Computed values

Within PBEsol, Ca2CO4 (Pnma) is found to have a volume of 12.0 Å³/atom.

rhombohedral CdInPSe (R3m, No. 160) was studied in SCAN0, where its calculated band gap equals 2.13 eV.

Within r2SCAN, In2Te (R-3m) (at 4 GPa) is found to have a lattice constant a of 4.113 Å, a lattice constant c of 34.28 Å, a density of 7.086 g/cm³, a mean distance to the nearest neighbour of 3.029 Å, a shortest distance from In to its first shell of neighbours of 3.008 Å and a longest distance from In to its first shell of neighbours of 3.075 Å. As measured, In2Te (phase not stated) at ambient pressure has a density of 6.47 g/cm³.

Within SevenNet-0 (machine-learned potential), InGaAlVAs4 (Pm) (remark: without LO-TO splitting) is found to have a highest zone-center phonon frequency of 286 cm-1.

TaVCSe2 (P3m1) was studied in HSE06+D3(BJ), where its bulk modulus equals 98 GPa.

Ta<sub>4</sub>GaGeC<sub>2</sub> (P-6m2, No. 187) was studied in PET-OMat-S (machine-learned potential) (remark: without LO-TO splitting), where its highest zone-center phonon frequency equals 652 cm-1.

Within r2SCAN, orthorhombic BaCaCdSe$_3$ (Cmcm, No. 63) (lattice parameters set to BaCaCdS$_3$ values) (remark: without LO-TO splitting) is found to have a highest zone-center phonon frequency of 252 cm-1.

trigonal C$_5$GeSi$_5$Sn (P3m1, No. 156) was studied in BLYP, where its formation energy equals 0.26 eV/atom.

Within rev-vdW-DF2, SrCaLi2HfSe5 (Cm) (remark: doubtful: it includes the strain energy of another functional's geometry) is found to have a formation energy of -1.62 eV/atom.

Within HSE06, Ca2MgVO4 (Cmmm) (remark: not the ground state) is found to have a volume of 11.8 Å³/atom.

Within r²SCAN0, rhombohedral BeCd$_5$Te$_6$ (R3, No. 146) is found to have a calculated band gap of 2.77 eV.

tetragonal H$_2$HfSe (I4mm, No. 107) was studied in r2SCAN, where its mean electron effective mass equals 0.44 m_e.

Within PBEsol, hexagonal diamond Si (P63/mmc) (+0.5% uniaxial strain along [0001]) (remark: without LO-TO splitting) is found to have a highest zone-center phonon frequency of 502 cm-1. Experimentally, unstrained Si (4-layer polytype, P63/mmc) has a highest zone-centre phonon of 516 cm⁻¹ (powder, Raman at room temperature).

rhombohedral FH$_4$K$_5$ (R$\bar{3}$m, No. 166) was studied in r²SCAN+D3(BJ), where its calculated smallest direct gap equals 4.124 eV.

NbCu (P4/mmm) was studied in PET-OMat-S (machine-learned potential) (remark: without LO-TO splitting), where its highest zone-center phonon frequency equals 225 cm-1.

tetragonal GaNbO$_6$Sr$_2$ (I4/m, No. 87) was studied in LDA, where its volume equals 11.9 Å³/atom.

In5As4Sb (I-4) (+3.6% shear strain between [001] and [110]) was studied in WC, where its energy relative to the unstrained cell equals 3.838 meV/atom and its shear stress equals 1.161 GPa.

tetragonal CoRe$_2$Zn (P4mm, No. 99) was studied in HSEsol, where its lowest optical phonon at the zone centre (negative if imaginary) equals 135.9 cm⁻¹.

CaPtZnAl2 (I4mm) was studied in AM05+SOC (remark: doubtful: it includes the strain energy of another functional's geometry), where its formation energy equals -0.58 eV/atom.

Within PBEsol, triclinic GeO$_4$Si (P1, No. 1) is found to have a mean electronic relative permittivity of 2.799 and a long-wavelength refractive index (mean over directions) of 1.673.

Within PBEsol+DMFT, orthorhombic PSeV (Immm, No. 71) is found to have a calculated band gap of 0.00 eV.

monoclinic AsBaCaIn$_2$P (C2/m, No. 12) was studied in M05-2X, where its calculated smallest direct gap equals 2.440 eV.

Within HSEsol, tetragonal AlBaCdPt$_2$ (I$\bar{4}$m2, No. 119) (remark: without LO-TO splitting) is found to have a highest zone-center phonon frequency of 225 cm-1.

Within PBEsol, tetragonal AlAu$_2$Pt (I$\bar{4}$m2, No. 119) is found to have a density of 16.28 g/cm³, a mean distance to the nearest neighbour of 2.793 Å, a lattice constant a of 3.950 Å, a lattice constant c of 8.052 Å and a mean distance from the Au site to its 12 nearest neighbours of 2.811 Å.